First-principles data

1. α-chromic oxide: LAK lattice parameter a 5.009 Å, length of lattice vector c 13.737 Å [experimental value: a = 4.954, c = 13.584 Å (eskolaite, α-Al2O3 type, 299 K, X-ray diffraction)]
2. CsCl-type CsBr (Pm-3m): GGA-PBE lattice parameter a 4.390 Å [experimental value: a = 4.29 Å (CsCl type (B2), 298 K)]
3. rock-salt LaSb (Fm-3m): PBE0 lattice parameter a 6.537 Å [experimental value: a = 6.47 Å (rock-salt)]
4. Tm2CdS4 thiospinel: AM05 lattice parameter a 11.044 Å [experimental value: a = 11.085 Å (experimental value from ICSD)]
5. Zn2MoO4(SeO3) (P21): GGA-PBE lattice parameter a 5.186 Å, cell parameter along the b axis 8.709 Å, length of lattice vector c 7.412 Å, lattice angle β 99.00 deg
6. Ba2B10O17 (P-1): revTPSS (remark: it relaxed far from the starting structure) lattice parameter a 6.761 Å, cell parameter along the b axis 10.045 Å, length of lattice vector c 10.235 Å, lattice angle α 75.16 deg, lattice angle β 82.58 deg, unit-cell parameter γ 72.57 deg
7. CsTi3Bi5 (P6/mmm): revTPSS lattice parameter a 5.770 Å, length of lattice vector c 9.493 Å
8. jacobsite (Mn ferrite): r²SCAN+rVV10 lattice parameter a 8.434 Å [experimental value: a = 8.5 Å (spinel, bulk)]
9. delta-tungsten monocarbide: vdW-DF-cx lattice parameter a 2.904 Å, length of lattice vector c 2.836 Å [experimental value: a = 2.906, c = 2.837 Å (hexagonal WC, ceramic, X-ray diffraction)]
10. CeAl2 (Fd-3m): revPBE lattice parameter a 8.009 Å [experimental value: a = 8.055 Å (MgCu2 type (C15 Laves), powder, X-ray diffraction)]
11. marcasite-type FeSe2 (Pnnm): optB86b-vdW lattice parameter a 4.789 Å, cell parameter along the b axis 5.758 Å, length of lattice vector c 3.576 Å [experimental value: a = 4.8 Å (oP6, on the paper's own axes)]
12. cubic lutetium(III) oxide: MS2 lattice parameter a 10.355 Å [experimental value: a = 10.39 Å (D5_3 (bixbyite type), diffraction)]